Computed values

When TiH2 (Fm-3m) is measured, the formation enthalpy is -144.4 kJ/mol (powder, experimental value quoted from a compilation). Calculations on delta-TiH2 with r2SCAN0 yield an energy of formation of -0.53 eV/atom.
Calculations on LaCeCu2O2Te2 (Pm) with r2SCAN yield an energy of formation of -2.05 eV/atom.
With r2SCAN, we obtain for InTa6Cl18 (R-3) an energy of formation of -1.52 eV/atom.
In experiments on V4O7 (P-1), the formation enthalpy is -631 kcal/mol (298 K). With r2SCAN0, we obtain for V4O7 (P-1) an energy of formation of -2.97 eV/atom.
With r2SCAN+rVV10, we obtain for CaBiF6 (C2/m) an energy of formation of -2.90 eV/atom.
Calculations on HgCrF6 (P-1) with r2SCAN+U yield an energy of formation of -2.27 eV/atom.
Calculations on Rb6InS4 (P63mc) with r2SCAN+rVV10 yield an energy of formation of -1.19 eV/atom.
With r2SCAN+U, we obtain for K4Cu3PdF12 (P42/mmc) an energy of formation of -2.33 eV/atom.